DFT results

BeZn2S2Se in Imm2; MACE-MPA-0 (machine-learned potential); V/N: 19.2 Å³ per atom
In2AlGaN4 in Pm; DFT-PBE; V/N: 13.4 Å³ per atom
zinc-blende aluminum antimonide; DFT-PBEsol; V/N: 29.2 Å³ per atom; vs experiment: volume = 28.86 Å³/atom (diffraction)
Al4P3As in Amm2; DFT-PBE; V/N: 21.6 Å³ per atom
Hf3AlN in Cmcm; DFT-PBE; V/N: 16.8 Å³ per atom
GeSnO4 in C2; DFT-PBEsol; V/N: 18.6 Å³ per atom
TiTa2W3 in P2/m; DFT-PBE; V/N: 16.7 Å³ per atom
FeCo2 in I4/mmm; EAM (force field); V/N: 11.3 Å³ per atom
InGaP2 in P3m1; PET-OMat-S (machine-learned potential); V/N: 23.6 Å³ per atom
CdHgTe2 in Pmn2_1; DFT-PBEsol; V/N: 34.6 Å³ per atom
NaLiS in F-43m; PBE+D3(BJ); V/N: 18.7 Å³ per atom
ScGaO3 in R3c; MACE-MPA-0 (machine-learned potential); V/N: 11.0 Å³ per atom
Cd3STe2 in I-4m2; PET-MAD-S 1.6 (machine-learned potential); V/N: 31.7 Å³ per atom
Fe2CoO3 in I4/mmm; PET-OMat-S (machine-learned potential); V/N: 10.4 Å³ per atom
PtCuAl in Ima2; SevenNet-0 (machine-learned potential) (remark: doubtful: it relaxed to a cell whose proportions differ from the given one's by over 8%); V/N: 14.3 Å³ per atom
rock-salt lithium chloride in Fm-3m; DFT-r2SCAN; V/N: 16.8 Å³ per atom; vs experiment: volume = 17.00 Å³/atom (diffraction)
TaWMo in I4mm; MACE-MPA-0 (machine-learned potential); V/N: 16.5 Å³ per atom
CsRbO2 in Pmmn; PBE+D3; V/N: 24.4 Å³ per atom
KGdOSe in R3m; SevenNet-l3i5 (machine-learned potential); V/N: 22.8 Å³ per atom
LiAsSe2 in C2/m; PET-OMAD-S (machine-learned potential); V/N: 20.7 Å³ per atom; vs experiment: LiAsSe2 (Cc): volume = 21.74 Å³/atom (100 K, diffraction)
Ba2ZrTiO6 in Fm-3m; DFT-PBE; V/N: 14.0 Å³ per atom
chalcopyrite CdGeP2 in I-42d; DFT (LDA); V/N: 21.6 Å³ per atom; vs experiment: volume = 22.15 Å³/atom (diffraction)
Si4GeC3 in P-43m; SevenNet-l3i5 (machine-learned potential); V/N: 12.9 Å³ per atom
Al3As2P in Cmc21; RPBE; V/N: 23.2 Å³ per atom
CuAu-type NaBi; DFT-PBE; V/N: 29.1 Å³ per atom
Ta (tantalum metal) in Im-3m; rSCAN; V/N: 18.0 Å³ per atom; vs experiment: volume = 18.06 Å³/atom (diffraction)
Al5P2As3 in I-4m2; DFT-PBEsol; V/N: 21.9 Å³ per atom
HfZrO4 (HZO) in I4_1/a; revPBE; V/N: 11.7 Å³ per atom
cubic BTO; rigid-ion Morse (force field); V/N: 12.8 Å³ per atom; vs experiment: volume = 12.86 Å³/atom (diffraction)
Bi4SbAs3 in R3m; PET-OMAD-S (machine-learned potential); V/N: 28.8 Å³ per atom
Al2CoRu in P4/mmm; PET-MAD-S 1.6 (machine-learned potential); V/N: 12.4 Å³ per atom
Li4SiO4 (tetralithium orthosilicate) in Cmcm; DFT-PBEsol; V/N: 9.0 Å³ per atom